First-principles data

hexagonal ZrTaAlC in P-6m2 by optB88-vdW → N(E) within ~0.4 eV of EF 0.345 states/eV per atom
Ni2CuZn3 in P4/mmm, -2% biaxial strain in the (110) plane by DFT (PBEsol) → lattice parameter a 2.672 Å, unit-cell edge length c 9.708 Å, mass per unit volume 9.044 g/cm³, avg. NN distance rNN 2.446 Å, minimum distance from Cu to its nearest neighbors 2.510 Å, maximum first-shell bond length around copper 2.672 Å
trigonal selenium (Se) in P3121 by DFT (r2SCAN) (remark: doubtful: it relaxed to a cell whose proportions differ from the given one's by over 8%) → theoretical lowest direct band-gap energy E_dir 1.520 eV; vs measured: smallest direct gap 1.95 eV (at an unstated temperature)
monoclinic hafnium titanate (HfTiO4) in P21/m by DFT (PBE) → V/N 11.9 Å^3/atom